DFT results

With LDA, we obtain for YAlO3 [R-3c] a volume of 9.8 Å³/atom. As measured, YAlO3 (P63/mmc) has a volume of 12.34 Å³/atom (diffraction).
Calculations on rutile WO₂(0 0 1) surface [P4₂/mnm] (6.7 Å thick film) with PET-OMAD-S (machine-learned potential) yield a surface energy of 1.80 J/m2.
With PBEsol, we obtain for calcite CaCO3 [R-3c] a volume of 12.2 Å³/atom. In experiments on it, the volume is 12.29 Å³/atom (298 K, diffraction).
Calculations on Al₂PAs(112̄0) surface [R3m] (9.9 Å thick film) with LDA yield an ionization energy of 5.66 eV.